Computed values

[PET-OMAD-S (machine-learned potential)] RhIn3 (Pm-3m): volume per atom = 19 Å³/atom
[DFT (PBEsol)] Ti₃NbCN₃ (P4mm, no. 99): volume per atom = 10 Å³/atom
[PET-OMat-S (machine-learned potential)] KScO₂ (R3̄m, no. 166): volume per atom = 14 Å³/atom
[DFT (LDA)] B2NAs (P-4m2): volume per atom = 9 Å³/atom
[PW91] copper scandium oxide (R3̄m, no. 166): volume per atom = 11 Å³/atom [measured: CuScO2 (P63/mmc): volume = 12.78 Å³/atom (11 K, diffraction)]
[DFT (PBEsol)] diamond (carbon): volume per atom = 6 Å³/atom [measured: volume = 5.67 Å³/atom (323 K, diffraction)]
[DFT (PBEsol)] GaAl₃N₄ (R3̄m, no. 166): volume per atom = 9 Å³/atom
[DFT (PBEsol)] ZrNi₂Si₂ (I4/mmm, no. 139): volume per atom = 13 Å³/atom [measured: volume = 13.61 Å³/atom (diffraction)]
[PET-MAD-S 1.6 (machine-learned potential)] ScAlN₂ (R3m, no. 160): volume per atom = 12 Å³/atom
[PET-OMat-S (machine-learned potential)] IrRhAg₂ (P3m1, no. 156): volume per atom = 16 Å³/atom
[non-SCC DFTB (tight binding)] β-cristobalite silica (I4̄2d, no. 122), -4.5% isotropic strain within the (110) plane: volume per atom = 13 Å³/atom [measured: unstrained SiO2 (P3121): volume = 12.58 Å³/atom (diffraction)]
[DFT (r2SCAN)] B2 TiRu (Pm3̄m, no. 221): volume per atom = 14 Å³/atom [measured: volume = 14.42 Å³/atom (diffraction)]
[MACE-MPA-0 (machine-learned potential)] NaNCO (R3m, no. 160), +0.75% isotropic strain within the (0001) plane: volume per atom = 15 Å³/atom [measured: unstrained NaNCO (R3m): volume = 13.93 Å³/atom (diffraction)]
[DFT (r2SCAN)] Li₃Cu (Pm3̄m, no. 221): volume per atom = 15 Å³/atom
[DFT (PBEsol)] Mo₂RhAl₅ (P4/mmm, no. 123): volume per atom = 15 Å³/atom
[DFT (LDA)] wurtzite ZnS (P63mc): volume per atom = 19 Å³/atom [measured: volume = 19.81 Å³/atom (diffraction)]
[PBE+D3(BJ)] antifluorite Na2S (Fm-3m), at 6 GPa: volume per atom = 19 Å³/atom [measured: Na2S (Fm-3m) at ambient pressure: volume = 23.39 Å³/atom (diffraction)]
[PBEsol+D3(BJ)] AuAg₂In (P3̄m1, no. 164): volume per atom = 17 Å³/atom
[PET-OMAD-S (machine-learned potential)] rock-salt RbI (Fm-3m), at 2 GPa: volume per atom = 42 Å³/atom [measured: RbI (Fm-3m) at ambient pressure: volume = 49.21 Å³/atom (diffraction)]
[DFT (r2SCAN)] β-tungsten monoboride (Cmcm, no. 63): volume per atom = 10 Å³/atom [measured: WB (I41/amd): volume = 10.27 Å³/atom (diffraction)]
[DFT (PBEsol)] 2H-aluminum nitride, under 4.5 GPa pressure: volume per atom = 10 Å³/atom [measured: AlN (P63mc) at ambient pressure: volume = 10.43 Å³/atom (diffraction)]
[SevenNet-0 (machine-learned potential)] δ-tungsten mononitride (P6̄m2, no. 187): volume per atom = 10 Å³/atom [measured: volume = 10.23 Å³/atom (diffraction)]
[PET-OMAD-S (machine-learned potential)] Ba₂CuO₂Cl (R3̄m, no. 166): volume per atom = 24 Å³/atom [measured: volume = 24.99 Å³/atom (diffraction)]
[PBE+D3(BJ)] wurtzite zinc oxide (P6₃mc, no. 186), +3.6% isotropic strain within the (0001) plane: volume per atom = 12 Å³/atom [measured: unstrained ZnO (P63mc): volume = 11.90 Å³/atom (293 K, diffraction)]